compound	space group	system	functional	remark	result	observed
LaTaO4 (lanthanum tantalate)	P2/c, #13	keeping the YTaO4 lattice	HSE06@PBE	-	computed direct band gap 6.153 eV	-
Hf4ZnSi	I422, #97	-1% uniaxial deformation along [110]	PET-OMAD-S (machine-learned potential)	-	E_strained − E_unstrained 0.747 meV per atom; uniaxial stress (+ tensile, − compressive) -1.340 GPa	-
K2CdCrF7	Imma, #74	-	PBE+U	-	maximum site-projected spin moment 2.920 Bohr magnetons	-
LaScBr4Cl2	Pm, #6	-1.5% uniaxial deformation along [001]	HSEsol	doubtful: the cell may not be fully relaxed	computed bandgap energy 3.55 eV	-
ZrSSe	C2/m, #12	-	HSEsol	-	computed direct band gap 1.113 eV	-
CoNi3Si2	P21/m, #11	biaxially strained by +2.4% in the (001) plane	GGA-PBEsol	-	a-axis length 5.067 Å; cell length b 3.739 Å; c-axis lattice parameter 6.859 Å; volumetric mass density 7.442 g/cm3; mean nearest-neighbor separation 2.282 Å; shortest Si nearest-neighbour distance 2.246 Å	-
RuCoPd2Si8	P2/m, #10	at 2.5 GPa	GGA-PBEsol	-	computed bandgap energy 0.00 eV	-
BaSrZrTiO6	Pmmm	at 6 GPa	rigid-ion Morse (force field)	-	mean atomic volume 13.1 Å³/atom	-
Sn3N4 (tin(IV) nitride)	P31c, #159	-	GGA-PBE	-	min. optical phonon freq. at Γ (imag. as negative) 65.28 cm^-1	-
h-BN	P63/mmc	-2% uniaxial strain along [11-20]	r²SCAN	-	conduction-band effective mass 0.56 mₑ	-
AuCuSn2	P-3m1	+3% biaxial strain in the (0001) plane	GGA-PBEsol	-	near-Fermi-level density of states (DOS, window half-width ≈ 0.4 eV) 0.356 states/eV per atom; E_strained − E_unstrained 17.45 meV per atom; mean in-plane stress σ_∥ (positive = tensile) 4.503 GPa	-
Ga3PAs2	Cm, #8	-	PBE+D3(BJ)	-	reciprocal of the direction-averaged inverse hole effective mass 0.136 mₑ	-
MgRuO3	Pnma, #62	-	MACE-MPA-0 (machine-learned potential)	without LO-TO splitting	maximum zone-center phonon frequency (no LO-TO splitting) 569 cm^-1	-
CoCu2	Fm-3m, #225	-	GGA-PBEsol	doubtful	intraband plasma frequency ω_p (isotropic average) 5.343 eV	-
alpha-cobalt	P63/mmc, #194	-1% uniaxial deformation along [0001]	GGA-PBEsol	-	magnetization M 1.56 Bohr magnetons per atom	unstrained Co (P63/mmc): saturation moment per atom 1.715 μB (single crystal, Magnetic balance from -183 degC up)
α-silicon nitride	-	biaxially strained by -2% in the (0001) plane	PET-MAD-S 1.6 (machine-learned potential)	-	E_strained − E_unstrained 12.67 meV per atom; mean in-plane stress σ_∥ (positive = tensile) -9.909 GPa	-
Co2ReGa	Fm-3m, #225	-	GGA-PBEsol	-	volumetric mass density 12.69 g/cm3; mean nearest-neighbor separation 2.514 Å; a-axis length 5.806 Å; Re-site bond length averaged over the 8 nearest neighbours 2.514 Å	-
Hg2P3	C2/m, #12	-	GGA-PBE	-	mean atomic volume 23.6 Å³/atom	-
RhNiGa9	Pc, #7	-	GGA-PBE	-	magnetization M 0.00 Bohr magnetons per atom	-
TaWN2	P3m1, #156	-	GGA-PBE	doubtful: it includes the strain energy of another functional's geometry	formation energy per atom -0.34 eV/atom	-
CaAl2HfO6	P4/mmm	-	LAK	-	mean atomic volume 9.8 Å³/atom	-
VO2	I41/amd	-	revTPSS	-	computed bandgap energy 0.00 eV	VO2 (monoclinic M1, P21/c): band gap 0.6 eV
EuSnN2	P3m1, #156	-	GGA-PBEsol	-	magnetization M 1.65 Bohr magnetons per atom	-
Hf2Ti3CN4	R3m, #160	biaxially strained by -2% in the (0001) plane	GGA-PBE	-	mean atomic volume 10.3 Å³/atom	-
MgGa2SiO6	P-6m2	at 4.5 GPa	GGA-PBE	-	mean atomic volume 10.1 Å³/atom	-
KTlBr2	P-3m1, #164	keeping the KTlI2 lattice	DFT-LDA	-	min. optical phonon freq. at Γ (imag. as negative) 19.60 cm^-1	-
TiMoSe4	P-6m2, #187	-	GFN1-xTB (tight binding)	doubtful: it relaxed to a cell whose proportions differ from the given one's by over 8%	mean atomic volume 19.9 Å³/atom	-
Sr3EuSi8	R32, #155	-	r²SCAN	-	magnetization M 0.58 Bohr magnetons per atom	-
K5Fe2MnO6	I-42d, #122	-	r²SCAN	-	magnetization M 0.86 Bohr magnetons per atom	-
B2 TiCu	-	-	GGA-PBE	-	mean magnitude of the group velocity on the Fermi surface 2.997 10⁵ m/s; maximum site-projected spin moment 0.614 Bohr magnetons; ΔE relative to C2/m -94.21 meV per atom	-
MoSeTe	-	ultrathin sheet, ε_biax = +2.4% in plane	AM05	doubtful	E_vac − E_VBM 5.57 eV	-
HfTiC	R3m, #160	-	GGA-PBEsol	-	near-Fermi-level density of states (DOS, window half-width ≈ 0.2 eV) 0.577 states/eV per atom; mean magnitude of the group velocity on the Fermi surface 3.255 10⁵ m/s	-